First-principles data

## Sr2CuAsO6 (Fm-3m), Sn substituting for As, 1 in 4
GGA-PBEsol results
density of states within about 0.4 eV of the Fermi level: 0.512 states/eV per atom

## 3R-tantalum disulfide, nanosheet, 2 layers
PBE+D3(BJ) results
work function: 5.94 eV
expt.: TaS2 (P63/mmc): work function 5.6 eV

## ordered Si$_{0.5}$Ge$_{0.25}$Sn$_{0.25}$ (R3m), (11$\bar{2}$0) slab, 8.3 Å film, hydrogen-capped
PBE+D3(BJ) results
electron affinity: 3.35 eV

## W$_2$As$_3$ (C2/m), neutral As on the W site ($\mathrm{As_{W}}$) (6-fold site), 30-atom cell
GGA-PBEsol results
density of states within about 0.4 eV of the Fermi level: 0.400 states/eV per atom

## CoFe$_3$B$_2$ (Fmm2), (110) slab, 3.6 Å film
GGA-PBE results
surface energy: 2.58 J/m²

## ordered CaAl$_{3.5}$Ga$_{0.5}$O$_7$ (P1)
GGA-PBE results
formation energy: -2.91 eV per atom

## In2CO (R3m), P substituting for O, 1 in 7
GGA-PBE results
density of states within about 0.4 eV of the Fermi level: 0.174 states/eV per atom

## ordered InTe$_{0.25}$Se$_{0.25}$S$_{0.5}$ (Pm), nanosheet, 2 layers
DFT-LDA results
remark: doubtful
ionization energy: 5.45 eV